{"formula": "chalcopyrite CuGaSe2", "xc": "r2SCAN+rVV10", "volume [Å³ per atom]": 21.5, "experimental value": "volume = 21.76 Å³/atom (293 K, diffraction)"}
{"formula": "LiCeCu2P2", "sg": "P-3m1", "xc": "r2SCAN meta-GGA", "elongation of the equilibrium shape": 1, "flatness of the equilibrium shape": 1.35, "share of the equilibrium shape on its main form of face [%]": 52, "mean surface energy of the equilibrium shape [J/m²]": 0.79, "formation energy of a 5 nm particle [eV per atom]": -0.792, "sphericity of the equilibrium shape": 0.86}
{"formula": "Nb5GaSn2(411) surface", "sg": "I4/mcm", "xc": "r2SCAN meta-GGA", "surface energy [J/m²]": 1.97}
{"formula": "cubic MoF6", "case": "start: r²SCAN", "xc": "G0W0 from r2SCAN", "least direct gap by G0W0 from r2SCAN [eV]": 8.94, "excess of the least direct gap over the band gap by G0W0 from r2SCAN [eV]": 0.10}
{"formula": "Co7Ni3", "sg": "Amm2", "case": "interstitial Cl", "xc": "r2SCAN meta-GGA", "remark": "with the framework broken", "binding energy of one added Cl atom [eV]": -4.62}
{"formula": "alpha-Si3N4", "sg": "P31c", "case": "Cd atom occupying a Si lattice site (CdSi)", "xc": "the study of a defect (r2SCAN, against HSE06's band edges, with one trapped carrier's self-interaction removed)", "defect's formation energy in mid-gap, under the growth that favours it [eV]": 4.30}
{"formula": "GdNiC2(111) surface", "sg": "Amm2", "xc": "r2SCAN meta-GGA", "remark": "on the GdNi side of (111), with the saddle 0.46 eV below the gas", "barrier to splitting gaseous H2O in r2SCAN [eV]": 0.00}
{"formula": "Ag23Cu(PO4)8", "sg": "I-4", "xc": "HSEsol", "calculated band gap [eV]": 1.05}
{"formula": "Ca24NiSc12O36", "sg": "Pmmm", "case": "no spin", "xc": "r2SCAN meta-GGA", "density [g/cm³]": 3.80, "cohesive energy [eV/atom]": 5.84, "states at Fermi level [per eV per atom]": 0.262}
{"formula": "RbInH2", "sg": "Cmcm", "case": "neutral In vacancy, In-rich", "xc": "r2SCAN+rVV10", "formation energy [eV]": 1.67}
{"formula": "AlTaO4", "sg": "C2/m", "xc": "HSE06 hybrid DFT", "calculated band gap [eV]": 5.75}
{"formula": "SrGa4", "sg": "I4/mmm", "case": "temperature: 1200", "xc": "PET-MAD", "difference between the largest and the smallest expansion along the cell's axes, from 300 K to 1200 K, in dynamics under a universal potential [10⁻⁶/K]": 5.9}
{"formula": "CsK2Ho(PO4)2", "sg": "P-3m1", "xc": "r2SCAN+rVV10", "formation energy [eV per atom]": -2.88}
{"formula": "AgHg2InS4(001) surface", "sg": "I-42m", "xc": "r2SCAN meta-GGA", "surface energy [J/m²]": 0.18}
{"formula": "LaPd", "sg": "Cmcm", "xc": "r2SCAN meta-GGA", "magnetic moment [μB per atom]": 0.00}
{"formula": "TaRh7", "sg": "Fm-3m", "xc": "r2SCAN meta-GGA", "volume [Å³ per atom]": 14.1}
{"formula": "V5Ga2C3(0001) surface", "sg": "R-3m", "xc": "r2SCAN meta-GGA", "surface energy [J/m²]": 2.40}
{"formula": "Zr2Ga3", "sg": "Fdd2", "xc": "r2SCAN meta-GGA", "formation energy [eV per atom]": -0.69}
{"formula": "La3AsN2(101) surface", "sg": "Pmmn", "xc": "r2SCAN meta-GGA", "surface energy [J/m²]": 0.78}
{"formula": "LaSnSbO6", "sg": "P312", "xc": "HSE06 hybrid DFT", "volume [Å³ per atom]": 14.2}
{"formula": "Magnéli phase V6O11(102) surface", "xc": "r2SCAN+U+rVV10", "surface energy [J/m²]": 1.21}
{"formula": "BaInAlTe4", "sg": "P4/nbm", "xc": "r2SCAN meta-GGA", "volume [Å³ per atom]": 38.2}
{"formula": "B3 CaS", "xc": "HSE06 hybrid DFT", "calculated least direct gap [eV]": 4.77, "experimental value": "CaS (Fm-3m): smallest direct gap = 5.3 eV"}
{"formula": "Ag3ZrTe4", "sg": "P-43m", "xc": "r2SCAN+rVV10", "formation energy [eV per atom]": -0.36}